{"compound": "CaTlSCl", "system": "sheet, bilayer, 0° twist, Tl atop Cl", "method": "r2SCAN+rVV10", "lattice constant a [Å]": 4.031, "mean distance to the nearest neighbour [Å]": 2.804, "height between the outermost atoms [Å]": 13.54, "spacing of the two layers' centres [Å]": 8.726}
{"compound": "TaS2", "system": "sheet, two layers, parallel, S over a hollow", "method": "rev-vdW-DF2", "density of states within about 0.2 eV of the Fermi level [states/eV per atom]": 0.791, "binding energy of the two layers [J/m²]": 0.371}
{"compound": "titanium tantalum vanadium germanide (TiTaV₂Ge₂)", "space_group": "P4mm", "method": "r2SCAN-L", "remark": "doubtful: it includes the strain energy of another functional's geometry", "formation energy [eV/atom]": -0.46}
{"compound": "magnesium carbodiimide", "space_group": "R3̄m", "method": "HSE06", "volume [Å³/atom]": 10.9}
{"compound": "V4Pt", "space_group": "R-3m", "method": "PET-MAD-S 1.6 (machine-learned potential)", "shear modulus (Hill average) [GPa]": 66.54, "Young's modulus (Hill average) [GPa]": 178.8, "elastic constant C11 [GPa]": 285.5, "elastic constant C12 [GPa]": 175.2, "elastic constant C13 [GPa]": 131.3, "elastic constant C33 [GPa]": 275.6}
{"compound": "HfRh2P2", "space_group": "P-3m1", "method": "PET-OMat-S (machine-learned potential)", "formation energy [eV/atom]": -0.95}
{"compound": "intermetallic MnCo₂Sn", "space_group": "P4/mmm", "method": "HSE06", "computed band gap [eV]": 0.00}
{"compound": "BeMgCdSSe₂", "space_group": "Pmn2₁", "system": "SL with (m, n) = (2, 2)", "method": "mBJ", "electron effective mass [m_e]": 0.28}
{"compound": "bismuth orthoniobate", "space_group": "P2/c", "method": "mTASK", "computed band gap [eV]": 3.08, "expt.": "BiNbO4 (phase not stated): band gap = 2.6 eV"}
{"compound": "intermetallic Nb₃Ru", "space_group": "Cmcm", "method": "optB88-vdW", "computed band gap [eV]": 0.00}
{"compound": "HfZrZnN", "space_group": "C2/m", "system": "2 + 2 superlattice", "method": "r2SCAN", "density of states within about 0.4 eV of the Fermi level [states/eV per atom]": 0.392}
{"compound": "intermetallic BaAu₂Ga₂", "space_group": "P4/nmm", "method": "MACE-MPA-0 (machine-learned potential)", "elastic constant C44 [GPa]": 24.05, "Poisson's ratio (Hill average)": 0.333, "longitudinal speed of sound in a polycrystal [km/s]": 2.974, "transverse speed of sound in a polycrystal [km/s]": 1.488, "elastic Debye temperature [K]": 173.1}
{"compound": "indium gallium vanadium oxide (InGaV₂O₈)", "space_group": "P2", "system": "SL with (m, n) = (1, 1)", "method": "BEEF-vdW", "hole mass (harmonic mean over directions) [m_e]": 1.251}
{"compound": "rutile germanium oxide", "space_group": "P4₂/mnm", "method": "MACE-MPA-0 (machine-learned potential)", "volume [Å³/atom]": 9.7, "expt.": "volume = 9.22 Å³/atom (diffraction)"}
{"compound": "intermetallic Sc₄RuCo", "space_group": "I422", "method": "HISS", "density of states within about 0.4 eV of the Fermi level [states/eV per atom]": 0.635}
{"compound": "Al₂PSb", "space_group": "R3̄m", "method": "r2SCAN+D4", "volume [Å³/atom]": 19.3}
{"compound": "In₂SbAs", "space_group": "P4/mmm", "system": "SL with (m, n) = (1, 1)", "method": "HSE06", "density of states within about 0.4 eV of the Fermi level [states/eV per atom]": 0.468}
{"compound": "lithium iridium silicide (LiIr₂Si)", "space_group": "Fm3̄m", "method": "r2SCAN", "bulk modulus [GPa]": 253}
{"compound": "MgPb₂SnSe₂S₂", "space_group": "P2₁/m", "system": "SL with (m, n) = (2, 2)", "method": "MACE-MPA-0 (machine-learned potential)", "volume [Å³/atom]": 25.9}
{"compound": "SnGeS4", "space_group": "I-4", "system": "1 + 1 superlattice", "method": "PBEsol", "transverse speed of sound in a polycrystal [km/s]": 1.714, "elastic Debye temperature [K]": 192.7}
{"compound": "Sr₂SiGeO₆", "space_group": "P4/mmm", "system": "SL with (m, n) = (1, 1)", "method": "LC-ωPBE", "computed band gap [eV]": 8.62}
{"compound": "indium antimonide (In₄Sb)", "space_group": "P3̄m1", "method": "PBEsol", "formation energy [eV/atom]": 0.04}
{"compound": "strontium titanium oxide", "space_group": "Amm2", "method": "PBEsol", "electron effective mass [m_e]": 0.58, "expt.": "SrTiO3 (Pm-3m): electron mass = 1.5 mₑ (a cyclotron mass, at a low temperature, by quantum oscillations, on electron-doped single crystals)"}
{"compound": "intermetallic MnCo₃Ga₄", "space_group": "P4/mmm", "method": "BEEF-vdW", "formation energy [eV/atom]": -0.22}
{"compound": "magnesium cadmium scandium oxide (MgCdSc₄O₂)", "space_group": "R3̄m", "system": "SL with (m, n) = (1, 1)", "method": "HSE06", "volume [Å³/atom]": 16.9}
{"compound": "intermetallic BaSrZn₄Bi₄", "space_group": "P4/mmm", "system": "SL with (m, n) = (1, 1)", "method": "r2SCAN", "formation energy [eV/atom]": -0.40}
{"compound": "Hf₂V₄AsP", "space_group": "C2/m", "system": "SL with (m, n) = (2, 2)", "method": "r2SCAN", "computed band gap [eV]": 0.00}
{"compound": "intermetallic Ca₄Cu₃Ag₃Ga₂", "space_group": "R3̄m", "system": "SL with (m, n) = (2, 2)", "method": "PBEsol", "formation energy [eV/atom]": -0.27}
{"compound": "intermetallic TaTiCo₂", "space_group": "Pmmm", "system": "SL with (m, n) = (3, 3)", "method": "PBEsol", "remark": "doubtful", "formation energy [eV/atom]": -0.26}
{"compound": "Ca₂Al₂Ga₂SnGe", "space_group": "Cmm2", "system": "SL with (m, n) = (2, 2)", "method": "r2SCAN", "mean distance from Al to its 12 nearest neighbours [Å]": 3.088}
{"compound": "Nb2W2C3", "space_group": "C2/m", "method": "OFR2", "density of states within about 0.4 eV of the Fermi level [states/eV per atom]": 0.387}
{"compound": "intermetallic Pd₄NiCu₃", "space_group": "P4/mmm", "method": "HSE06", "computed band gap [eV]": 0.00}